DFT results

- keatite (SiO2), gallium dopant on a silicon site (site 1 of 2), 1 of 12 replaced: r2SCAN meta-GGA total spin magnetic moment of the cell 1 μB, largest on-site spin moment 0.147 μB
- CaIrO4 (space group P21/c), platinum dopant on an iridium site, 1 of 4 replaced: HSE06 hybrid DFT average DOS within approximately ±0.4 eV of the Fermi level 0.122 states/eV per atom, spin polarization near the Fermi level 79.01 %, total spin magnetic moment of the cell 3 μB, largest on-site spin moment 1.163 μB
- CrP4 (space group C2/c), (001) facet, film thickness 5.3 Å: r2SCAN meta-GGA (remark: doubtful: the cells may be in different spin or electronic states, so their differences needn't come from the stated change) workfunction 5.22 eV
- ZrV2 (space group P63/mmc), (10-10) facet, film thickness 4.5 Å: HSE12s average DOS within approximately ±0.2 eV of the Fermi level 0.878 states/eV per atom
- ordered In0.2Ga0.8N (space group Imm2), neutral nitrogen-site vacancy (next to 2 Ga and 2 In), 30-atom simulation cell, with respect to the elemental phases: GGA-PBEsol formation enthalpy 2.27 eV
- SrAu3Zn2 (space group P6/mmm): HSE06 hybrid DFT average DOS within approximately ±0.4 eV of the Fermi level 0.327 states/eV per atom
- CoSe2 (space group Fd-3m), (001) facet, film thickness 7.2 Å: DFT-LDA workfunction 5.11 eV
- U2Ir2In (space group P4/mbm): GGA-PBEsol a-axis length 7.599 angstrom, c 3.457 angstrom, density 16.22 g/cm³, average distance from each atom to its closest neighbor 2.779 angstrom, average distance from In to its 14 nearest neighbors 3.233 angstrom [expt.: a = 7.596 Å (X-ray diffraction)]
- Ta3Cu2Al3 (space group P3m1), (11-20) facet, film thickness 10.9 Å: r2SCAN meta-GGA workfunction 4.41 eV
- Pd4Cu (space group I4/mmm), nickel dopant on a copper site, 1 of 5 replaced: r2SCAN meta-GGA (remark: doubtful) average DOS within approximately ±0.4 eV of the Fermi level 1.152 states/eV per atom
- AlB2-type YB2, lutetium dopant on an yttrium site, 1 of 8 replaced: HSE06 hybrid DFT average DOS within approximately ±0.4 eV of the Fermi level 0.230 states/eV per atom
- SiSe2 (space group P21/c), Rh substituting for Si (site 2 of 2), 1 in 8: DFT-LDA (remark: doubtful: it includes the strain energy of another functional's geometry) substitution energy E_sub 1.61 eV
- FeNi2 (space group P-3m1), neutral iron on the nickel site, supercell of 27 atoms: GGA-PBEsol average DOS within approximately ±0.4 eV of the Fermi level 1.106 states/eV per atom, spin polarization near the Fermi level -38.33 %, total spin magnetic moment of the cell 35.86 μB, largest on-site spin moment 2.686 μB
- Ta3NbV2C3 (space group Cm): rev-vdW-DF2 average DOS within approximately ±0.4 eV of the Fermi level 0.454 states/eV per atom
- RbCrSe2 (space group R-3m), neutral Rb interstitial, 28-atom cell: HSE06 hybrid DFT theoretical widest DOS gap near the Fermi level EF 1.479 eV, theoretical energy separation between the highest filled and lowest empty states 0.079 eV, total spin magnetic moment of the cell 22 μB, largest on-site spin moment 3.398 μB
- layered perovskite Sr2RuO4 (space group I4/mmm), Ca substituting for Ru, 1 in 5: DFT-LDA (remark: doubtful: the average over energy may be far from the value at the Fermi level itself, and can even change the other way) average DOS within approximately ±0.4 eV of the Fermi level 0.457 states/eV per atom